formula & symmetry & case & method & remark & result & experiment \\
\hline
wurtzite zinc monosulfide & - & -1.5% uniaxial strain along [1-100] & GGA-PBE & - & hole effective mass mh* harmonically averaged over directions 0.462 m₀; strain-induced change in total energy 1.331 meV atom⁻¹; uniaxial stress σ (positive in tension) -1.318 GPa & unstrained ZnS (P63mc): hole mass 1.4 m_e (along c, top) \\
alpha-trigermanium tetranitride & - & +2% biaxial strain in the (10-10) plane, other dimensions held & r²SCAN & doubtful & hole effective mass mh* harmonically averaged over directions 1.432 m₀ & - \\
monoclinic Ti2BiKO6 & #12 & - & PBEsol+U & - & hole effective mass mh* harmonically averaged over directions 0.710 m₀ & - \\
GeSi4C5 & I-4m2 & +2.4% biaxial strain in the (001) plane & GFN1-xTB (tight binding) & doubtful & hole effective mass mh* harmonically averaged over directions 0.819 m₀ & - \\
monoclinic Al3GaB2As6 & #8 & - & GGA-PBE & - & hole effective mass mh* harmonically averaged over directions 0.205 m₀ & - \\
HfTiO4 & P2/c & -1% uniaxial strain along [001] & GGA-PBE & doubtful & hole effective mass mh* harmonically averaged over directions 2.005 m₀ & - \\
trigonal Al2GaIn3N6 & #156 & - & vdW-DF-C09 & - & hole effective mass mh* harmonically averaged over directions 0.335 m₀ & - \\
tetragonal ZrPCl & #115 & - & GGA-PBEsol & - & hole effective mass mh* harmonically averaged over directions 0.915 m₀ & - \\